According to PET-OMat-S (machine-learned potential), tetragonal Fe2SrBaO6 (P4/mmm, no. 123) has a bulk modulus B0 of 121 GPa. According to PBEsol, Sc2FeAl4Sn2 (I4/mmm) has a formation energy of -0.50 eV per atom. At the HSE06+D3(BJ) level, S (P42/mnm) (at 4 GPa) shows an average volume per atom of 18.5 Å^3/atom. As measured, S (Fddd) at ambient pressure has a volume of 25.32 Å³/atom (diffraction). At the OFR2 level, orthorhombic SnCdTlKSe4 (I222, no. 23) (remark: doubtful) shows a harmonic average of the effective mass of holes over crystal directions of 1.256 mₑ. At the TM level, tetragonal MnBeO2 (I-42d, no. 122) (remark: not the ground state) shows an average volume per atom of 9.6 Å^3/atom. At the PBEsol level, monoclinic Mn2CoFe3 (C2/m, no. 12) ((001) in-plane biaxial strain of +1.6%) (remark: doubtful) shows an a of 7.920 angstrom, a unit cell dimension b of 3.489 angstrom, a lattice parameter c of 4.890 angstrom, a crystallographic density Dx of 8.812 g/cc, an average nearest-neighbor distance of 2.424 angstrom and a min. Fe–1NN distance of 2.430 angstrom. According to M06-2X, tetragonal GaCa2CuTe4 (I-42m, no. 121) has a theoretical band gap Eg of 3.99 eV. According to PBEsol, hexagonal FeV3Sc2 (P63/mmc, no. 194) has a lowest optical phonon frequency at Γ (imaginary shown as negative) of 26.90 cm⁻¹. At the PET-OMat-S+D3(BJ) (machine-learned potential) level, monoclinic C12H8O2S (C2/c, no. 15) shows an average volume per atom of 10.1 Å^3/atom. Experiment gives it a volume of 10.61 Å³/atom (173 K, diffraction). At the r²SCAN level, Fe3Ir2PdNi6 (Pmm2) (+2.4% biaxial strain in the (001) plane, other dimensions held) shows a N(E) within ~0.4 eV of EF of 0.701 states/eV per atom, a spin polarization near the Fermi level of -31.78 % and a maximum local spin moment of 3.270 μ_B. At the HSE06 level, orthorhombic Bi2CdMgNaCs (Pmm2, no. 25) shows a theoretical band gap Eg of 0.21 eV. At the r²SCAN level, monoclinic MnSr2O3 (C2/c, no. 15) ((001) in-plane biaxial strain of +1%) (remark: not the ground state) shows a net magnetic moment μ of 0.83 μ_B/atom. According to HSE06, tetragonal SnCdCu2Te4 (I-4, no. 82) has a theoretical band gap Eg of 0.55 eV. According to TM, triclinic C6H8B2O4 (P-1, no. 2) (remark: doubtful) has a harmonic average of the effective mass of holes over crystal directions of 1.695 mₑ. According to PBEsol, orthorhombic GaCoGe (Pnma, no. 62) ((001) in-plane biaxial strain of -1.5%) has a N(E) within ~0.4 eV of EF of 0.585 states/eV per atom, an elastic strain energy of 3.719 meV per atom and an average in-plane normal stress (+ tensile, − compressive) of -2.896 GPa. According to r²SCAN, rhombohedral TaZr3C2N2 (R-3m, no. 166) has an average volume per atom of 12.1 Å^3/atom.